How well do first-principles methods describe I-AuBr (I41/amd)?

Volume
- lab: 27.85 Å³/atom (diffraction)
- calculated, PET-OMat-S+D3(BJ) (machine-learned potential): 28.21 Å³/atom
- calculated, DFT-PBEsol: 27.89 Å³/atom
- calculated, r2SCAN+D4: 28.36 Å³/atom
- calculated, PBEsol+D3(BJ): 25.28 Å³/atom
- calculated, optB88-vdW: 29.02 Å³/atom
- calculated, PET-MAD-S 1.6+D3(BJ) (machine-learned potential): 27.81 Å³/atom
- calculated, SevenNet-0 (machine-learned potential): 32.68 Å³/atom
- calculated, r2SCAN+rVV10: 27.57 Å³/atom
- calculated, DFT (LDA): 25.92 Å³/atom
- calculated, r2SCAN+D3(BJ): 27.94 Å³/atom
- calculated, PBE+D3(BJ): 27.99 Å³/atom
- calculated, DFT-PBE: 32.46 Å³/atom
- calculated, MACE-MPA-0+D3(BJ) (machine-learned potential): 28.64 Å³/atom

Lattice constant c
- lab: 9.252 Å (diffraction)
- calculated, DFT-PBEsol: 8.971 Å
- calculated, PBE+D3(BJ): 9.072 Å

Lattice constant a
- lab: 6.94 Å (diffraction)
- calculated, DFT-PBEsol: 7.052 Å
- calculated, PBE+D3(BJ): 7.021 Å